Computed values

With PBEsol, we obtain for MgO (magnesium monoxide) [P63/m] (remark: without LO-TO splitting) a highest optical phonon frequency at Γ of 671 1/cm. In experiments on MgO (rocksalt, Fm-3m), the highest zone-centre phonon is 401 cm⁻¹ (powder, IR absorption).